DFT results

Q: What does HSE06@PBE give for CdAl<sub>2</sub>O<sub>4</sub> (I-4) (at 4 GPa)?
A: The calculated band-gap energy is 4.54 eV.

Task: estimate the DFT-PBE result for RuNiSi4 (P4/mmm) (-1.5% biaxial strain in the (110) plane).
Answer: lattice strain perpendicular to the (110) planes 2.309 %

Q: What does DFT-PBEsol give for anti-Ruddlesden-Popper Ca<sub>4</sub>Sb<sub>2</sub>O (I4/mmm)?
A: The ΔH<sub>f</sub> is -1.68 eV/atom.

Q: What does DFT-PBEsol give for Zr<sub>4</sub>CAs<sub>4</sub> (I4/mmm) (-2.4% (001) biaxial strain)?
A: The lowest optical-branch frequency at the BZ center (negative for an imaginary mode) is -81.62 1/cm.

As measured, GaAlO3 (alloy, R-3c) has a band gap of 6.45 eV (film, XPS energy-loss onset).
Q: What does DFT-PBEsol give for GaAlO<sub>3</sub> (Imma)?
A: The calculated band-gap energy is 2.00 eV.

Task: estimate the DFT-PBE result for GeSc<sub>2</sub>Se<sub>2</sub>Te<sub>2</sub> (Imm2).
Answer: atomic volume 26.7 A^3/atom

Task: estimate the DFT-r2SCAN result for ordered InAs<sub>0.5</sub>Sb<sub>0.5</sub> (P-4m2) (at 4.5 GPa) (remark: without LO-TO splitting).
Answer: maximum zone-center phonon frequency (no LO-TO splitting) 223 1/cm

Q: What does revPBE+D3(BJ) give for ordered CdSe<sub>0.5</sub>Te<sub>0.5</sub> (R3m) (-2% (0001) biaxial strain)?
A: The lowest optical-branch frequency at the BZ center (negative for an imaginary mode) is 20.29 1/cm.

Task: estimate the GFN1-xTB (tight binding) result for Ga2PAs (P3m1) (at 1.5 GPa).
Answer: lowest optical-branch frequency at the BZ center (negative for an imaginary mode) 56.82 1/cm

Q: What does DFT-r2SCAN give for Ga<sub>3</sub>PBiSb (P3m1) (remark: doubtful: it includes the strain energy of another functional's geometry)?
A: The ΔH<sub>f</sub> is -0.17 eV/atom.

Task: estimate the DFT-PBEsol result for TiAlN<sub>2</sub> (P3m1).
Answer: atomic volume 11.2 A^3/atom

Q: What does EAM (force field) give for CoAu2Cu (C2/m)?
A: The atomic volume is 14.4 A^3/atom.